First-principles data

## orthorhombic CdHg2Te2Se [Imm2]
r2SCAN+rVV10 results
volumetric mass density: 7.20 g/cm^3
decomposition energy ΔE_d (compound minus competing phases): 35 meV/atom
cohesive energy of the solid: 2.07 eV atom⁻¹
Fermi-level density of states: 0.00 per eV per atom

## Pb4TeBr6 [Imm2], no spin
r2SCAN+rVV10 results
average volume per atom: 30.7 Å³ per atom

## tetragonal GeSiO4 [I-4]
r2SCAN results
position of the hole polaron level relative to the valence band edge: 2.36 eV
energy gain upon hole self-trapping: 1.00 eV

## orthorhombic Ga3Cu2Hf2 [Cmcm]
r2SCAN results
shear modulus G: 76 GPa
E: 191 GPa

## tetragonal TaTi4N4 [I4/m], P_i
r2SCAN results
E_bind (single P interstitial): -1.28 eV
relaxation volume of one P interstitial: 12.0 Å^3
ΔM_tot of the cell on adding one P atom: 0.00 μ_B

## cubic Rh2Mg3Li (331) [Fd-3m]
r2SCAN results
surface energy γ: 1.22 J m-2

## α-CoV2O6 [C2/m]
r2SCAN+U (on a learned potential's structures, which DFT didn't relax again where its forces were small, with any size correction from that potential's own relaxations) results
interstitial Cu migration barrier along the lowest-energy path: 0.54 eV

## orthorhombic AlRuCe (101) [Pnma]
r2SCAN results
work function Φ: 3.23 eV

## cubic Ga7InAs8 (110) [F-43m]
the study of adsorption in HSE06 (starting from r2SCAN's structures) results
remark: on one of two sides that nearly tie
HSE06 adsorption energy of CO: -0.23 eV

## hexagonal Rh3BSb (10-10) [P6_3/mmc]
r2SCAN results
surface energy γ: 1.54 J m-2

## Ba5CrN5 [C2/m]
DD-r2SCANH with spin-orbit coupling results
calculated energy gap: 0.53 eV

## orthorhombic Ag2GeS3 [Cmc2_1], Ti_Ge
the study of a defect (r2SCAN, against HSE06's band edges) results
defect formation energy at mid-gap under the most favorable growth conditions: 0.39 eV
defect formation energy E_f (most stable site, E_F at mid-gap, growth conditions favoring the defect): 0.39 eV

## monoclinic Y2Ba2O5 [C2/m], Mg_Y
r2SCAN, against HSE06's band edges results
donor level below the CBM: 3.52 eV
defect acceptor level above the valence band edge: 1.00 eV
ionization energy of the deepest defect level, measured from the nearer band edge: 1.00 eV

## triclinic MoNb8Lu7C16 [P-1]
r2SCAN results
bulk modulus: 232 GPa

## orthorhombic PdBa2Ge3 [Fmmm]
r2SCAN results
net spin moment: 0.00 μB/atom

## orthorhombic CoAsS [Pmn2_1]
r2SCAN+rVV10 results
average volume per atom: 14.6 Å³ per atom
expt.: CoAsS (Pca21): volume = 14.51 Å³/atom (diffraction)

## orthorhombic GaSr2N (010) [Pnma]
r2SCAN results
surface energy γ: 0.61 J m-2

## tetragonal CdHgMg2S4 [I-42m]
r2SCAN+rVV10 results
volumetric mass density: 4.27 g/cm^3
decomposition energy ΔE_d (compound minus competing phases): 44 meV/atom
cohesive energy of the solid: 3.31 eV atom⁻¹

## tetragonal Zn9Ir2Nd (112) [I4_1/amd]
r2SCAN results
surface energy γ: 1.29 J m-2

## CeNBr [P4/nmm], interstitial S
the study of a defect (r2SCAN, against HSE06's band edges) results
defect formation energy at mid-gap under the most favorable growth conditions: 4.17 eV
interstitial formation energy at mid-gap (elemental reference): 1.86 eV

## stannite InZn2CuS4 [I-42m]
derived from HSE06, and from the study of doping limits (r2SCAN, against HSE06's band edges) results
energy difference between the n-type and p-type doping limits: 1.19 eV

## rhombohedral ScRbO2 [R-3m]
r2SCAN+rVV10 results
shear modulus G: 68 GPa
E: 169 GPa

## tetragonal Ga6NiCa (102) [P4/mmm]
RPBE results
remark: relaxed again to a volume 8% larger than its try's
RPBE adsorption energy of H: -0.13 eV
ΔE_ads(CO) at the RPBE level: -0.81 eV
ΔE(*H) − ΔE(*CO) (GGA-RPBE): 0.68 eV

## orthorhombic Pd2TmSi [Pnma]
r2SCAN results
bulk modulus: 143 GPa

## trigonal CrTiAs2 (10-10) [P-3m1]
BEEF-vdW, on RPBE's structures results
E_ads(H) from BEEF-vdW: -0.34 eV
E_ads(O) from BEEF-vdW: -1.25 eV
E_ads(H) − E_ads(O) (BEEF-vdW): 0.91 eV

## monoclinic Ti2Rb2Se5 (001) [C2/m]
RPBE results
remark: relaxed again to a c axis 8% longer than its try's
RPBE adsorption energy of H: 0.67 eV

## trigonal ScY7Lu8O24 (10-10) [P-3m1]
r2SCAN results
surface energy γ: 1.17 J m-2

## cubic Ti3ON3 [I-43m]
r2SCAN results
net spin moment: 0.00 μB/atom

## CaRhBi2 [Cmcm]
r2SCAN+rVV10 results
formation energy per atom: -0.44 eV atom⁻¹

## Cd2InBi5 [Cm], (20-1) surface
RPBE results
remark: relaxed again to a volume 9% larger than its try's
ΔE_ads(COOH) at the RPBE level: 0.27 eV
RPBE adsorption energy difference (CO minus COOH): -0.28 eV

## alpha-Al2O3 [R-3c]
HSE06 results
average volume per atom: 8.5 Å³ per atom
expt.: volume = 8.47 Å³/atom (diffraction)

## tetragonal Pd2Li2H [P4/mmm]
PBEsol results
net spin moment: 0.00 μB/atom